Calculated properties

crystal	symmetry	system	theory	result	lab value
Zr₃Co₄Si₄	Immm, No. 71	biaxially strained by -0.8% in the (001) plane	DFT (r2SCAN)	lattice constant a 3.742 Å; lattice constant b 6.374 Å; lattice constant c 12.72 Å; density 6.807 g/cm³; mean distance to the nearest neighbour 2.432 Å; shortest distance from Si to its first shell of neighbours 2.318 Å	-
CaCu₂O₃	Pmmn, No. 59	-	DFT (r2SCAN)	lattice constant a 4.074 Å; lattice constant b 10.12 Å; lattice constant c 3.548 Å; density 4.885 g/cm³; mean distance to the nearest neighbour 1.926 Å; shortest distance from Cu to its first shell of neighbours 1.855 Å	a = 9.946, b = 4.079, c = 3.46 Å (on the paper's own axes)